perovskite Ti$_3$AlN, uniaxial ε_[110] = +3%, ε$_⊥$ = 0
functional: MACE-MPA-0+D3(BJ) (machine-learned potential)
frequency of the lowest Γ-point optical mode (negative values denote imaginary frequencies): 174.1 cm⁻¹

Cd$_5$SSe$_2$Te$_2$ (Imm2, no. 44)
functional: PET-MAD-S 1.6 (machine-learned potential)
volume per atom: 24.5 Å³/atom

Ga$_3$AlO$_6$ (Cm, no. 8), uniaxially strained by -1.2% along [010]
functional: HSE06@PBE
calculated energy gap: 4.25 eV
experiment: Al0.5Ga1.5O3 (alloy, monoclinic beta, C2/m): band gap 5.15 eV (film, XPS energy loss onset)

W$_3$MoB$_8$ (P3m1, no. 156), uniaxially strained by +1.6% along [0001]
functional: rSCAN
density of states N(E) averaged over approximately E$_F$ ± 0.4 eV: 0.287 states/eV per atom

YLaAl$_2$O$_6$ (P2$_1$/c, no. 14)
functional: SevenNet-l3i5 (machine-learned potential)
incompressibility: 104 GPa

MgSn5O6 (Pm), at 2.5 GPa
functional: MACE-MPA-0+D3(BJ) (machine-learned potential)
volume per atom: 16.7 Å³/atom

grattarolaite (Fe$_3$PO$_7$), (0001)-plane biaxial strain: -1.5%
functional: PBE
remark: not the ground state
largest atomic spin magnetic moment: 3.957 Bohr magnetons
experiment: unstrained Fe3PO7 (rhombohedral, non-centrosymmetric, R3m): ordered moment 4.3 μB (powder, for Fe)

Sb$_2$Se$_2$Te (R-3m, no. 166)
functional: PBE+D3(BJ)
remark: doubtful: the gap is so narrow that the bands may be crossed or inverted
calculated minimum direct band gap: 0.136 eV

HfIr$_2$NiSi$_4$ (Pm, no. 6)
functional: LAK
density of states N(E) averaged over approximately E$_F$ ± 0.2 eV: 0.427 states/eV per atom

Fe$_2$CuNi$_5$ (Pmmm, no. 47)
functional: PBE
distance from copper to the furthest atom in its first coordination sphere: 2.562 Å

Mg2ScSbO2 (I4/mmm), at 4 GPa
functional: PW91
density of states N(E) averaged over approximately E$_F$ ± 0.2 eV: 0.024 states/eV per atom

Al$_2$PSb (P4/mmm, no. 123)
functional: MS2
density of states N(E) averaged over approximately E$_F$ ± 0.2 eV: 0.465 states/eV per atom
average electron speed at the Fermi level: 5.960 10⁵ m/s

Pb$_5$Cl$_2$Br$_8$ (P4/n, no. 85)
functional: PBEsol
remark: without LO-TO splitting
highest-frequency Γ mode without LO–TO splitting: 187 cm⁻¹

TiSnSe$_2$Te$_2$ (Pm, no. 6)
functional: PBE+D3(BJ)
mean bond length between the Sn site and its 6 nearest neighbours: 2.862 Å

Ge$_2$InSbTe$_5$ (P3m1, no. 156), uniaxially strained by +1.5% along [1-100]
functional: rev-vdW-DF2
E(ε) − E(0): 0.932 meV atom⁻¹
uniaxial stress (+ tensile, − compressive): 0.701 GPa

Sn$_3$Ge (P-4m2, no. 115), -2.4% biaxial (001) strain at constant perpendicular cell length
functional: GFN1-xTB (tight binding)
frequency of the lowest Γ-point optical mode (negative values denote imaginary frequencies): -29.50 cm⁻¹

HfMoO$_5$ (C2/m, no. 12), uniaxially strained by -0.8% along [100]
functional: HSE06@PBE
calculated minimum direct band gap: 3.647 eV

rock-salt LaAs (Fm-3m), +0.5% uniaxial strain along [111]
functional: rSCAN
volume per atom: 29.8 Å³/atom
experiment: unstrained LaAs (Fm-3m): volume 29.09 Å³/atom (diffraction)

HfZrTi$_2$O$_8$ (P2, no. 3)
functional: PBE
calculated minimum direct band gap: 2.771 eV

CuAl2-type Zr$_2$Ni, (100)-plane biaxial strain: +3%
functional: r2SCAN
volume per atom: 18.7 Å³/atom
experiment: unstrained Zr2Ni (I4/mcm): volume 18.32 Å³/atom (diffraction)

Y$_2$Ti$_2$O$_5$Te$_2$ (I4/mmm, no. 139), under 4 GPa
functional: r2SCAN
a: 3.822 Å
unit-cell edge length c: 25.76 Å
mass per unit volume: 5.372 g/cc
mean NN distance: 2.192 Å
mean bond length between the Te site and its 14 nearest neighbours: 3.462 Å

SnMoTe4 (P3m1)
functional: MACE-MPA-0 (machine-learned potential)
remark: doubtful: it includes the strain energy of another functional's geometry
formation energy from the elements: -0.03 eV per atom

Ti$_2$HfCN$_2$ (P3m1, no. 156)
functional: PET-OMat-S (machine-learned potential)
Hill shear modulus: 163.4 GPa
polycrystalline Young's modulus (Hill): 403.1 GPa
C$_{11}$: 465.4 GPa
C$_{12}$: 141.5 GPa
C$_{13}$: 150.6 GPa
C$_{33}$: 451.6 GPa

W3TaGeSi7 (Imm2)
functional: PBEsol
density of states N(E) averaged over approximately E$_F$ ± 0.4 eV: 0.241 states/eV per atom